Computed values

Q: What does vdW-DF-cx give for Pd?
A: The volume is 14.7 Å3/atom.
As measured, Pd (Fm-3m) has a volume of 14.75 Å³/atom (diffraction).

Task: estimate the r²SCAN result for LuAu2 [I4/mmm].
Answer: volume 19.9 Å3/atom

Task: estimate the revTPSS result for CsInTe2 [C2/c].
Answer: volume 44.3 Å3/atom
As measured, CsInTe2 (C2/c) has a volume of 42.56 Å³/atom (293 K, diffraction).

Q: What does r2SCAN+D3 give for LiN3 [C2/m]?
A: The volume is 10.5 Å3/atom.

Task: estimate the optB88-vdW result for Sr2Si5N8 [Pmn21].
Answer: volume 12.3 Å3/atom

Q: What does PBE give for ZrPd [Cmcm]?
A: The volume is 19.2 Å3/atom.

Q: What does revPBE give for orthorhombic bixbyite Mn2O3?
A: The volume is 10.9 Å3/atom.
In the lab, Mn2O3 (Pbca) shows a volume of 10.44 Å³/atom (diffraction).

Q: What does revPBE+D3 give for ceria (CeO2) [Fm-3m]?
A: The volume is 13.4 Å3/atom.
As measured, it has a volume of 13.19 Å³/atom (295 K, diffraction).